Crystal	Symmetry	System	expt.	Functional	Computed Eg (direct) [eV]
SiO2	P6422	-0.8% biaxial strain in the (0001) plane	unstrained SiO2 (P42/mnm): optical gap = 8.75 eV (single crystal, 290 K, optical absorption threshold)	GGA-PBEsol	5.687
InI	Cmcm	-	-	GW (G0W0 from PBE)	1.847
Pb2GaSbO6	P4/mmm, #123	-	-	PBE0@PBE	2.425
MgCd2O3	P3m1, #156	-	-	revTPSS	0.235
Pb4SSe3	Pmmm	-	-	HSE06 hybrid DFT	0.800
HfZrS2Se2	Cm, #8	+2.25% [001] uniaxial strain, lateral dimensions fixed	-	HSE06 hybrid DFT	1.227
MgZn5O6	P3m1, #156	+2% isotropic strain within the (0001) plane	-	HSE06@PBE	2.666
hexagonal lanthana	P-3m1, #164	biaxially strained by +2.25% in the (0001) plane, cell otherwise fixed	La2O3 (C-form, Ia-3): optical gap = 5.6 eV (film, onset of strong absorption, UV absorption edge)	PBE+D3(BJ)	3.943